DFT results

crystal & symmetry & system & method & result & expt. \\
\hline
Mn$_{2}$F$_{5}$ & C2 & - & r2SCAN+U & highest magnetic moment on any atom 4.04 μ_B; saturation magnetic polarisation J$_{s}$ 0.00 T; lowest energy among non-FM spin configurations, referenced to FM -10 meV per magnetic atom & - \\
NiO & Fm$\bar{3}$m & - & DFT-PBE & theoretical minimum direct band gap 1.11 eV & NiO (R-3m): band gap 4.0 eV (powder, O K-edge x-ray emission and absorption) \\
Au2TlP2 & Cmcm & - & r2SCAN+rVV10 & cell volume per atom 20.9 A^3/atom & - \\
charge-ordered BaYCo$_{2}$O$_{5}$ & - & - & DFT (r2SCAN) & highest magnetic moment on any atom 2.53 μ_B; saturation magnetic polarisation J$_{s}$ 0.00 T; lowest energy among non-FM spin configurations, referenced to FM -169 meV per magnetic atom & - \\
LaPtSn & Cmc21 & - & DFT (r2SCAN) & ΔE$_{f}$ -1.13 eV per atom & - \\
Ba$_{2}$Sb$_{3}$ & Fmmm & - & DFT-PBE & ΔE$_{f}$ -0.85 eV per atom & - \\
Cs2Pt3As4 & Fmmm & - & hybrid DFT (HSE06) & theoretical energy gap 0.00 eV & - \\
FeCo$_{3}$ & Fm$\bar{3}$m & double counting: fixed, kelvin: 600 & PBEsol+DMFT at 600 K with a fixed double counting & DMFT magnetic-ion character of the band-edge states (lesser of the two edge values, 0 if there is no gap or a broad band defines it) 0.0 % & - \\
Pd$_{6}$SnSb & Fm$\bar{3}$m & - & DFT (r2SCAN) & ΔE$_{f}$ -0.43 eV per atom & - \\
NaBeBO$_{3}$ & P2$_{1}$/c & - & r2SCAN+rVV10 & cell volume per atom 9.6 A^3/atom & - \\
CsNbN$_{2}$ & Fd$\bar{3}$m & - & DFT (r2SCAN) & compression modulus 103 GPa & - \\
Rb5I3BrCl & I4mm & - & r2SCAN+rVV10 & net spin moment 0.00 μB/atom & - \\
RbCr$_{2}$OSe$_{2}$ & P4/mmm & - & DFT (r2SCAN) & ρ 4.93 g/cc; E$_{compound}$ − E$_{competing}$ phases 17 meV/atom; E$_{coh}$ 3.99 eV per atom; DOS(E$_{F}$) 0.44 per eV per atom & - \\
TlCuMn$_{2}$Te$_{4}$ & Ima2 & - & r2SCAN+rVV10 & cell volume per atom 26.4 A^3/atom & - \\
chalcopyrite CuBS$_{2}$ & - & - & DFT-PBEsol & ρ 4.18 g/cc & - \\
ZnS$_{2}$O$_{7}$ & P2$_{1}$/c & - & DFT (r2SCAN) & net spin moment 0.00 μB/atom & - \\
Si & P6$_{1}$22 & - & LAK & net spin moment 0.00 μB/atom & - \\
NaPt6Zn5 & I4/mmm & - & DFT (r2SCAN) & compression modulus 164 GPa & - \\
LaAuSeS & Pbcm & - & r2SCAN+rVV10 & ρ 7.98 g/cc; E$_{compound}$ − E$_{competing}$ phases 51 meV/atom; E$_{coh}$ 5.00 eV per atom & - \\
Co$_{2}$P & Amm2 & - & r2SCAN+rVV10 & ΔE$_{f}$ -0.41 eV per atom & Co2P (Pnma): formation enthalpy -188 kJ/mol (298 K) \\
TlCuMnSe$_{2}$ & I$\bar{4}$m2 & - & DFT (r2SCAN) & ρ 6.98 g/cc; E$_{compound}$ − E$_{competing}$ phases -16 meV/atom; E$_{coh}$ 3.45 eV per atom & - \\
TiGa & Cmcm & - & DFT (r2SCAN) & ΔE$_{f}$ -0.48 eV per atom & - \\
InIrF$_{6}$ & R$\bar{3}$ & - & hybrid DFT (HSE06) & theoretical minimum direct band gap 3.79 eV & - \\
VO(AsO$_{4}$) & P4/n & - & DFT (r2SCAN) & ΔE$_{f}$ -1.85 eV per atom & - \\